First-principles data

r²SCAN0 predicts that In₂Ga₃P₄Sb [Cm] (uniaxially strained by +2.4% along [010]) has a calculated bandgap of 2.31 eV.
DD-RSH-CAM predicts that C₅H₅Br₃GaN [P2₁/c] has a calculated bandgap of 6.66 eV.
HSEsol gives C₈H₆N₂O₂Te₄ [P1̄] (biaxially strained by -2% in the (010) plane) a calculated bandgap of 0.00 eV.
HSE06 predicts that B₂PAs [I4̄2d] has a calculated bandgap of 1.89 eV.
LDA gives Ba₂CoOsO₆ [Fm3̄m] a calculated bandgap of 0.00 eV.
HSE03 predicts that Sc₄Ag₂CuAl [R3̄m] has a calculated bandgap of 0.00 eV.
HSE06 predicts that CdHg2ZnTe4 [I-4] (+1.6% biaxial strain in the (001) plane, other dimensions held) has a calculated bandgap of 0.68 eV.
PBEsol+DMFT gives WMo₂O₈ [P3̄m1] (biaxially strained by +2% in the (001) plane) a calculated bandgap of 0.00 eV.
HISS predicts that hafnium disulfide (HfS₂) [P4₂/nmc] has a calculated bandgap of 1.83 eV. Measurements on HfS2 (1T octahedral layered, P-3m1) find a band gap of 1.96 eV.
r2SCAN gives Co₂PtSiGe [Amm2] (pressurized to 6 GPa) a calculated bandgap of 0.00 eV.
evGW@r²SCAN gives BeZnSeTe [Pmm2] (ε_biax = -3% in the (010) plane, all other strains zero) a calculated bandgap of 2.60 eV.
HISS gives bilayer strontium ruthenate (Sr₃Ru₂O₇) [I4/mmm] (ε_biax = +2% in the (110) plane, all other strains zero) a calculated bandgap of 0.00 eV.
rVV10 gives VTaCSe₂ [P3m1] a calculated bandgap of 0.00 eV.
PBEsol gives PbCd₃S₄ [Cc] a calculated bandgap of 1.09 eV.
HSE06 predicts that LiMnAs [P4/nmm] (remark: not the ground state) has a calculated bandgap of 0.00 eV.
PBEsol gives zinc telluride (ZnTe) [P6₃/mmc] (pressurized to 4 GPa) a calculated bandgap of 0.00 eV. Measurements on ZnTe (F-43m) at ambient pressure find a band gap of 2.2 eV (approximate).
LDA gives half-Heusler titanium cobalt antimonide a calculated bandgap of 1.14 eV.
PBEsol+DMFT gives Mn5Si2Al [I4/mmm] a calculated bandgap of 0.00 eV.
DD-r²SCANH predicts that AsOF [Pnma] has a calculated bandgap of 6.34 eV.
GW (G₀W₀@r²SCAN) predicts that Zn₅SeTe₄ [Cm] (+3% [001] uniaxial strain, lateral dimensions fixed) has a calculated bandgap of 2.12 eV.
PBE0 gives KAlSeS [P1] a calculated bandgap of 4.74 eV.
B1WC predicts that C14H18Br2At2N2 [P-1] has a calculated bandgap of 3.48 eV.
PBEsol gives Nb6Cu7 [R-3m] (on the lattice of Nb6Pt7) a calculated bandgap of 0.00 eV.
HSE06 predicts that RbSrSb [P6₃/mmc] has a calculated bandgap of 1.10 eV.
vdW-DF-C09 gives Sc₂IrNi₂Pt [C2/c] a calculated bandgap of 0.00 eV.
QSGW predicts that SrPbTeO₆ [P312] has a calculated bandgap of 4.90 eV.
optB88-vdW gives C₄Cl₆Ge₂O₄Ru [P2₁/c] a calculated bandgap of 2.91 eV.
HSE12s+SOC gives Cu₄Al₅ [P1̄] a calculated bandgap of 0.00 eV.
HSE06 gives RbSeO₂F [P2₁/m] (biaxially strained by -1.6% in the (001) plane) a calculated bandgap of 5.17 eV.
HSE06 gives GaAl₄As₂Sb₃ [I4̄m2] (ε_biax = -1.5% in the (001) plane, all other strains zero) a calculated bandgap of 1.63 eV.
EV93 gives C₂N₂S₂Se [Pnma] a calculated bandgap of 2.33 eV.
PBE0@PBE predicts that WTeO₆ [P6/mmm] has a calculated bandgap of 2.57 eV.